{"formula": "perovskite KMgF3", "sg": "Pm-3m", "case": "at 3 GPa", "xc": "PET-OMat-S (machine-learned potential)", "mean atomic volume [Å³ per atom]": 12.8, "measured": "KMgF3 (Pm-3m) at ambient pressure: volume 12.70 Å³/atom (diffraction)"}
{"formula": "aluminium nitride", "case": "+1% strain applied along the [11-20] axis", "xc": "DFT (PBE)", "mean atomic volume [Å³ per atom]": 10.7, "measured": "unstrained AlN (P63mc): volume 10.43 Å³/atom (diffraction)"}
{"formula": "iridium", "case": "(001) plane strained biaxially by +1.5%", "xc": "DFT (r2SCAN)", "mean atomic volume [Å³ per atom]": 14.5, "measured": "unstrained Ir (Fm-3m): volume 14.15 Å³/atom (diffraction)"}
{"formula": "rock-salt PbSe", "sg": "Fm-3m", "case": "+3% uniaxial strain along [001]", "xc": "GFN1-xTB (tight binding)", "mean atomic volume [Å³ per atom]": 26.8, "measured": "unstrained PbSe (Fm-3m): volume 28.71 Å³/atom (diffraction)"}
{"formula": "metallic lithium", "sg": "Fm-3m, no. 225", "case": "(110) plane strained biaxially by +1.2%", "xc": "DFT (LDA)", "mean atomic volume [Å³ per atom]": 18.9, "measured": "unstrained Li (Fm-3m): volume 21.35 Å³/atom (diffraction)"}
{"formula": "zinc-blende ZnSe", "sg": "F-43m", "case": "at 1 GPa", "xc": "PET-OMat-S (machine-learned potential)", "mean atomic volume [Å³ per atom]": 23.2, "measured": "ZnSe (F-43m) at ambient pressure: volume 22.76 Å³/atom (diffraction)"}
{"formula": "CaCu2Si2", "sg": "I4/mmm, no. 139", "xc": "MACE-MPA-0 (machine-learned potential)", "mean atomic volume [Å³ per atom]": 16.5, "measured": "volume 16.32 Å³/atom (diffraction)"}
{"formula": "W2NiB2", "sg": "Immm, no. 71", "xc": "DFT (PBEsol)", "mean atomic volume [Å³ per atom]": 10.2}
{"formula": "AlB2N2P", "sg": "P3m1, no. 156", "case": "(0001) plane strained biaxially by +1.5%", "xc": "DFT (r2SCAN)", "mean atomic volume [Å³ per atom]": 9.8}
{"formula": "Ruddlesden-Popper distrontium titanate", "sg": "I4/mmm, no. 139", "xc": "rigid-ion Morse (force field)", "mean atomic volume [Å³ per atom]": 13.8, "measured": "volume 13.58 Å³/atom (diffraction)"}
{"formula": "InBN2", "sg": "P-4m2", "xc": "DFT (PBEsol)", "mean atomic volume [Å³ per atom]": 9.9}
{"formula": "L12 TiPd3", "case": "-0.8% strain applied along the [001] axis", "xc": "DFT (LDA)", "mean atomic volume [Å³ per atom]": 14.1, "measured": "unstrained TiPd3 (Pm-3m): volume 13.94 Å³/atom (diffraction)"}
{"formula": "Ca3MgO4", "sg": "Pm-3m, no. 221", "xc": "DFT (PBE)", "mean atomic volume [Å³ per atom]": 13.2}
{"formula": "Ru2RhPt", "sg": "I4/mmm, no. 139", "xc": "DFT (r2SCAN)", "mean atomic volume [Å³ per atom]": 14.0}
{"formula": "Nb", "sg": "Im-3m", "case": "at 20 GPa", "xc": "PET-OMat-S (machine-learned potential)", "mean atomic volume [Å³ per atom]": 16.6, "measured": "Nb (Im-3m) at ambient pressure: volume 17.98 Å³/atom (diffraction)"}
{"formula": "D022 NbPd3", "sg": "I4/mmm, no. 139", "xc": "PET-OMAD-S (machine-learned potential)", "mean atomic volume [Å³ per atom]": 15.0, "measured": "volume 14.90 Å³/atom (diffraction)"}
{"formula": "MoSi2-type Ti2Pd", "case": "(001) plane strained biaxially by -0.75%", "xc": "DFT (PBEsol)", "mean atomic volume [Å³ per atom]": 15.5, "measured": "unstrained Ti2Pd (I4/mmm): volume 16.00 Å³/atom (diffraction)"}
{"formula": "KAg3Br4", "sg": "Pm-3m", "xc": "DFT (PBE)", "mean atomic volume [Å³ per atom]": 27.5}
{"formula": "Zn2SSe", "sg": "P-4m2", "case": "+4.5% biaxial strain in the (001) plane", "xc": "PBE+D3(BJ)", "mean atomic volume [Å³ per atom]": 21.6}
{"formula": "boron nitride", "sg": "Fmm2, no. 42", "xc": "rev-vdW-DF2", "mean atomic volume [Å³ per atom]": 9.0, "measured": "BN (F-43m): volume 5.91 Å³/atom (diffraction)"}
{"formula": "zinc-blende GaSb", "sg": "F-43m", "case": "at 2 GPa", "xc": "DFT (PBEsol)", "mean atomic volume [Å³ per atom]": 27.5}
{"formula": "NaBiSe2", "sg": "R-3m, no. 166", "xc": "DFT (PBEsol)", "mean atomic volume [Å³ per atom]": 26.4}
{"formula": "Mg2La", "sg": "Fd-3m", "xc": "DFT (r2SCAN)", "mean atomic volume [Å³ per atom]": 28.2, "measured": "volume 28.49 Å³/atom (295 K, diffraction)"}
{"formula": "α-Ta2C", "sg": "P-3m1", "case": "at 6 GPa", "xc": "DFT (PBEsol)", "mean atomic volume [Å³ per atom]": 13.3, "measured": "Ta2C (P-3m1) at ambient pressure: volume 13.77 Å³/atom (293 K, diffraction)"}